Simulation summary

r²SCAN+rVV10 run on Al2Te2Se (Cc) finished: heat of formation = -0.67 eV/atom
r2SCAN meta-GGA run on IrGe (Pnma) finished: heat of formation = -0.34 eV/atom; vs measured: formation enthalpy = -66.21 kJ/mol (direct synthesis calorimetry)
r2SCAN meta-GGA run on ordered Mg0.5Hg0.25Zn0.25Se (I-42m) finished: heat of formation = -1.00 eV/atom
r²SCAN+rVV10 run on ordered SrSe0.75S0.25 (R-3m) finished: heat of formation = -2.41 eV/atom
r2SCAN meta-GGA run on intermetallic Ir7Zn (Fm-3m) finished: heat of formation = -0.04 eV/atom
r²SCAN+rVV10 run on ZnZrCl6 (zinc zirconium chloride) (P-31c) finished: heat of formation = -1.88 eV/atom
r2SCAN meta-GGA run on Rb4AuO4 (rubidium gold oxide) (I4/m) finished: heat of formation = -1.05 eV/atom
r2SCAN meta-GGA run on intermetallic ErNiIr (Imma) finished: heat of formation = -0.75 eV/atom
r2SCAN meta-GGA run on intermetallic ScAgGa (P-6m2) finished: heat of formation = -0.47 eV/atom
r2SCAN meta-GGA run on intermetallic MgTi3 (Pm-3m) finished: heat of formation = 0.17 eV/atom
r2SCAN meta-GGA run on La2FeGaO6 (P21/c) finished: heat of formation = -2.86 eV/atom
r²SCAN+rVV10 run on ordered ZnSnSb1.5P0.5 (C2) finished: heat of formation = -0.11 eV/atom
r²SCAN+rVV10 run on intermetallic Y3Pd4Al7 (C2/m), spin-paired calculation finished: heat of formation = -0.83 eV/atom
r2SCAN meta-GGA run on Ag3Cu3P2S8 (P1) finished: heat of formation = -0.31 eV/atom
HSE06+D3 run on Ge(CH5PO3N2)3(HPO3)(NH2)2 (P1) finished: heat of formation = -0.92 eV/atom
r2SCAN meta-GGA run on NaCaRhH6 (sodium calcium rhodium hydride) (F-43m) finished: heat of formation = -0.58 eV/atom